Simulation summary

formula & space group & method & V/N [Å3/atom] & lab value \\
\hline
rock-salt LaTe & Fm-3m & HSE06+D3 & 32 & volume 33.22 Å³/atom (diffraction) \\
FeB-type MnB & - & r²SCAN & 8 & volume 8.58 Å³/atom (diffraction) \\
Sr2SnSe5 & P21212 & optB88-vdW & 27 & volume 26.77 Å³/atom (293 K, diffraction) \\
Heusler Co2MnSi & Fm-3m & r²SCAN & 11 & volume 11.09 Å³/atom (diffraction) \\
Zn3As2 & P42/nmc & rVV10 & 22 & volume 20.33 Å³/atom (diffraction) \\
Bi3O4Cl & C2/c & SCAN & 19 & volume 18.66 Å³/atom (293 K, diffraction) \\
zinc-blende HgSe & F-43m & vdW-DF3-opt2 & 30 & volume 27.98 Å³/atom (diffraction) \\
marcasite FeTe2 & Pnnm & OFR2 & 21 & volume 21.44 Å³/atom (diffraction) \\
wurtz-stannite AgCd2GaS4 & - & vdW-DF-cx & 23 & volume 23.30 Å³/atom (293 K, diffraction) \\
YAuGe & P63mc & PBE0 & 21 & volume 20.52 Å³/atom (diffraction) \\
CeCo3B2 & P6/mmm & MS2 & 11 & volume 11.23 Å³/atom (diffraction) \\
K2Mn(SO4)2·2H2O & P-1 & r2SCANh & 12 & volume 11.94 Å³/atom (diffraction) \\
Zn4Si2O7(OH)2·H2O & Imm2 & r2SCAN+D4 & 11 & volume 11.46 Å³/atom (70 K, diffraction) \\
antifluorite Mg2Ge & Fm-3m & PBE0 & 22 & - \\
CsPbI2Br & Pnma & vdW-DF-cx & 44 & CsPbI2Br (P21/m): volume 48.16 Å³/atom (295 K, diffraction) \\
LaIr3 & R-3m & BEEF-vdW & 19 & - \\
β-Ti3Au & Pm-3n & GGA-PBE & 17 & volume 16.54 Å³/atom (diffraction) \\
CrSi & P213 & GGA-PBEsol & 12 & volume 12.33 Å³/atom (diffraction) \\
scheelite-type PbWO4 & I41/a & HSE & 15 & volume 14.91 Å³/atom (1 K, diffraction) \\
cotunnite-type PbBr2 & - & HSE06+D3 & 29 & volume 30.32 Å³/atom (diffraction) \\
BiSbTeSe2 & R3m & DFT-LDA & 28 & - \\
Ca4GdO(BO3)3 & Cm & LAK & 13 & volume 12.49 Å³/atom (diffraction) \\
CsCl-type TiCo & - & vdW-DF-cx & 13 & - \\
β-brass (CuZn) & Pm-3m & PBE0 & 13 & volume 12.77 Å³/atom (diffraction) \\